{"compound": "Y4HfN5", "space_group": "I4", "method": "r²SCAN", "atomic volume [Å^3/atom]": 13.9}
{"compound": "BaPaO3", "space_group": "Pm-3m", "method": "r²SCAN", "atomic volume [Å^3/atom]": 18.1}
{"compound": "Mg5In3", "space_group": "Fmmm", "method": "r²SCAN", "atomic volume [Å^3/atom]": 22.5}
{"compound": "ScTiSb", "space_group": "P4/nmm", "method": "r²SCAN", "atomic volume [Å^3/atom]": 21.0}
{"compound": "YRh3Si2", "space_group": "Imma", "method": "r²SCAN", "atomic volume [Å^3/atom]": 15.7}
{"compound": "CaIn2P2", "space_group": "P6_3/mmc", "method": "r2SCAN+rVV10", "atomic volume [Å^3/atom]": 24.5, "experimental value": "volume = 24.39 Å³/atom (90 K, diffraction)"}
{"compound": "Ti6InSb", "space_group": "Pm-3", "method": "r²SCAN", "atomic volume [Å^3/atom]": 18.2}
{"compound": "ScZr", "space_group": "P-6m2", "method": "r²SCAN", "atomic volume [Å^3/atom]": 24.0}